DFT results

Formula, Space group, System, Method, Remark, Top optical phonon [cm-1], experimental value
Al₂InP₂As, P3m1, -, PET-OMAD-S (machine-learned potential), without LO-TO splitting, 413, -
CaCl₂, Fm-3m, -, DFT (LDA), without LO-TO splitting, 206, -
Be, P6₃/mmc, -, DFT-r2SCAN, without LO-TO splitting, 714, -
AlCu₂Pt, Fm-3m, -, EAM (force field), without LO-TO splitting, 295, -
CdAg, Pm-3m, at 3 GPa, DFT-PBE, without LO-TO splitting, 146, -
NiYSb, F-43m, at 1.5 GPa, DFT-PBEsol, without LO-TO splitting, 208, -
rocksalt MgO, -, -, DFT-PBE, without LO-TO splitting, 368, "highest zone-centre phonon = 396.5 cm⁻¹ (rocksalt, single crystal, 295 K, infrared reflectance)"
HfS₂, P2₁/c, -, PET-OMAD-S (machine-learned potential), without LO-TO splitting, 391, HfS2 (P-3m1): highest zone-centre phonon = 338 cm⁻¹ (Raman at room temperature)
Ni₂LaSi₂, I4/mmm, -, PET-OMAD-S (machine-learned potential), without LO-TO splitting, 334, -
In2SeS, R3m, -, rev-vdW-DF2, without LO-TO splitting, 259, -
rock-salt HfN, Fm-3m, "+3% uniaxial strain along [001], other dimensions held", DFT-PBEsol, without LO-TO splitting, 501, -
WAlN2, P3m1, -, PET-OMat-S (machine-learned potential), without LO-TO splitting, 759, -
LiBeP, P4/nmm, -, PET-OMAD-S (machine-learned potential), without LO-TO splitting, 615, -
Zr₃HfN₄, P4/mmm, -, DFT-PBEsol, without LO-TO splitting, 532, -
TiWC, I-4m2, -, PET-OMAD-S (machine-learned potential), without LO-TO splitting, 786, -
zinc-blende GaSb, F-43m, at 2 GPa, DFT-PBEsol, without LO-TO splitting, 232, "GaSb (F-43m): highest zone-centre phonon = 226 cm⁻¹ (by Raman scattering, on a bulk sample)"
AlScN₂, R3m, -, PET-OMAD-S (machine-learned potential), without LO-TO splitting, 689, -
Ga₃Ag₂, P-3m1, -, PET-OMat-S (machine-learned potential), without LO-TO splitting, 165, -
Al2PSb, R3m, -, DFT-PBEsol, without LO-TO splitting, 427, -
Li₂O, Fm-3m, -1% isotropic strain within the (001) plane, DFT-PBEsol, without LO-TO splitting, 553, "unstrained Li2O (antifluorite, Fm-3m): highest zone-centre phonon = 520 cm⁻¹ (powder, Raman spectroscopy)"
B1 RbH, -, -, DFT-PBEsol, doubtful; without LO-TO splitting, 434, -
B2NP, Cm, -, PBE+D3(BJ), without LO-TO splitting, 1059, -
KF, Fm-3m, +1% biaxial strain in the (001) plane, DFT-PBEsol, without LO-TO splitting, 191, unstrained KF (Fm-3m): highest zone-centre phonon = 185.8 cm⁻¹
AlRuTi₂, P3m1, -, PET-MAD-S 1.6 (machine-learned potential), without LO-TO splitting, 350, -